Computed values

compound & theory & remark & highest-frequency Γ mode without LO–TO splitting [cm^-1] & experimental value \\
\hline
cinnabar-type HgSe & PBE+D3(BJ) & without LO-TO splitting & 205 & HgSe (F-43m): highest zone-centre phonon 132 cm⁻¹ (far-infrared reflectivity) \\